DFT results

optPBE-vdW gives the (11-20) rhombohedral La2PtAl surface (R3m) (6.8 Å film) (remark: doubtful: it includes the strain energy of another functional's geometry) a surface energy σ of 1.08 J m-2. EV93 predicts that the (3 1 1) surface plane of atokite (Pd3Sn) (3.6 Å film) has an E_vac − EF of 4.13 eV. DFT-HSE06 predicts that the (10-10) hexagonal WRh3 surface (P63/mmc) (14.1 Å film) has an E_vac − EF of 4.91 eV. DFT-HSE06 gives a neutral vacant Si site (VSi) in hexagonal BaCaGa2Si2 (P63/mmc) (36-atom cell) a D(E) averaged from about 0.4 eV below to about 0.4 eV above EF of 0.356 states/eV per atom. DFT-PBEsol gives the (0001) hexagonal Cu3Zn surface (P63/mmc) (8.4 Å film) a D(E) averaged from about 0.2 eV below to about 0.2 eV above EF of 0.427 states/eV per atom. DFT-PBEsol predicts that tetragonal Rb2NaLaF6 (I4/m) (remark: doubtful) has a mh* (harmonic average over directions) of 7.496 m_0. DFT-PBEsol gives Sc2AsTe (C2/m) a volume of 22.1 Å3/atom. PBEsol+SOC predicts that the (1 1 0) cubic NbMnIrAl surface (F-43m) (4.3 Å film) has a net magnetization of 0.46 μ_B/atom. r²SCAN+D4 predicts that the (1 0 0) orthorhombic Hg5Se3Te2 surface (Imm2) (8.9 Å film) (remark: doubtful: the cells may differ in a second way, such as a distortion that only some of them made, so their differences needn't come from the stated change) has a surface energy σ of 0.22 J m-2. PET-OMat-S (machine-learned potential) gives Zn3CdSTe3 (R3m) a formation enthalpy of -0.50 eV atom⁻¹. DFT-PBEsol predicts that triclinic Ba2PbCaSe3S (P1) has an average electron effective mass of 0.45 m_0. AM05 gives a neutral vacant Ti site (VTi) in cubic Ti6Al2O (Fm-3m) (36-atom cell, from the pure elements) (remark: doubtful: it includes the strain energy of another functional's geometry) a ΔEf of 2.69 eV. r²SCAN+rVV10 gives a neutral native Ca interstitial (Ca_i) in hexagonal Ca5P3H (P63/mcm) (36-atom cell) (remark: doubtful: the moment doesn't fit the electron count, so bands are partly filled on this k-mesh) a total spin moment ms of the cell of 1.114 μ_B and a highest spin magnetic moment among all atomic sites of 0.087 μ_B. PET-OMat-S (machine-learned potential) gives Pt2Ga3 (C2/m) a volume of 17.0 Å3/atom. Experiment gives Pt2Ga3 (P-3m1) a volume of 15.95 Å³/atom (diffraction). optB88-vdW gives a neutral vacant C site (VC) (next to 3 Hf and 3 Sc) in trigonal Sc3HfSn2C2 (P3m1) (32-atom cell, from the pure elements) (remark: doubtful: it includes the strain energy of another functional's geometry) a ΔEf of 3.20 eV. DFT-PBEsol predicts that monoclinic Ni3AgSn2Bi (Cm) has a formation enthalpy of -0.06 eV atom⁻¹. optB86b-vdW gives a neutral vacant Ir site (VIr) (next to 8 Ir and 4 Rh) in tetragonal Ir3Rh (P4/mmm) (32-atom cell) a D(E) averaged from about 0.4 eV below to about 0.4 eV above EF of 1.058 states/eV per atom. DFT-r2SCAN gives monoclinic Nb4W3 (Cm) a volume of 17.0 Å3/atom. SevenNet-0 (machine-learned potential) predicts that the (1 1 0) orthorhombic lithium metasilicate surface (Cmc21) (4.7 Å film) has a surface energy σ of 0.93 J m-2. HSEsol gives the (11-20) rhombohedral Mg2Au4AgAl surface (R-3m) (11.4 Å film) an E_vac − EF of 4.47 eV. DFT-r2SCAN gives substitutional Ir on the Cu site (IrCu) in stannite-type CZTSe (1 in 8) a cell length a of 5.718 Å, a lattice constant c of 11.41 Å, an average nearest-neighbor distance at the 4-coordinate dopant site of 2.410 Å and a change in average atomic volume of 0.895 %. WC predicts that the (1 1 0) cubic CoNiAs surface (F-43m) (7.6 Å film) has a D(E) averaged from about 0.2 eV below to about 0.2 eV above EF of 0.921 states/eV per atom. DFT-r2SCAN predicts that Sr2CaPbSe4 (P2/m) has a cell length a of 7.553 Å, a b of 4.369 Å, a lattice constant c of 7.590 Å, a volumetric mass density of 5.192 g cm⁻³, a ⟨dNN⟩ of 3.062 Å and a conventional unit cell angle β of 109.4 °. MS-PBEl predicts that a neutral Al-on-Co antisite in Sc2CoAl3 (P63/mmc) (36-atom cell) has a D(E) averaged from about 0.4 eV below to about 0.4 eV above EF of 0.636 states/eV per atom. DFT-r2SCAN gives trigonal Sc3Ir3Ge2Si (P31m) a cell length a of 6.647 Å and a lattice constant c of 3.778 Å. DFT (LDA) gives the (100) surface of GaAs (P42/mnm) (10.4 Å film) a calculated band gap Eg of 0.80 eV. In the lab, bulk GaAs (F-43m) shows a band gap of 1.42 eV (300 K, bulk). MACE-MPA-0 (machine-learned potential) predicts that rhombohedral BeHgS2 (R3m) has a lowest optical phonon frequency at Γ (imaginary shown as negative) of 67.01 cm⁻¹. PET-OMAD-S (machine-learned potential) gives Pb substituting for Cd in chalcopyrite CdSnP2 (I-42d) (1 in 8) a substitution energy of 1.28 eV. DFT-HSE06 gives substitutional Sn on the vanadium site (Sn_V) in monoclinic calcium metavanadate (C2/c) (1 in 8) a cell length a of 10.76 Å, a b of 9.973 Å, a lattice constant c of 5.876 Å, an average nearest-neighbor distance at the 4-coordinate dopant site of 1.964 Å and a change in average atomic volume of 2.519 %. DFT (LDA) gives the (100) surface of K2NaNbSe4 (I-42m) (12.0 Å film) a calculated minimum direct band gap of 1.541 eV. DFT (LDA) predicts that substitutional Pb on the Ir site (PbIr) in orthorhombic TaIrSi (Pnma) (1 in 8) has a D(E) averaged from about 0.4 eV below to about 0.4 eV above EF of 0.448 states/eV per atom. rVV10 predicts that trigonal Pt5S4Se6 (P3m1) has a formation enthalpy of -0.39 eV atom⁻¹.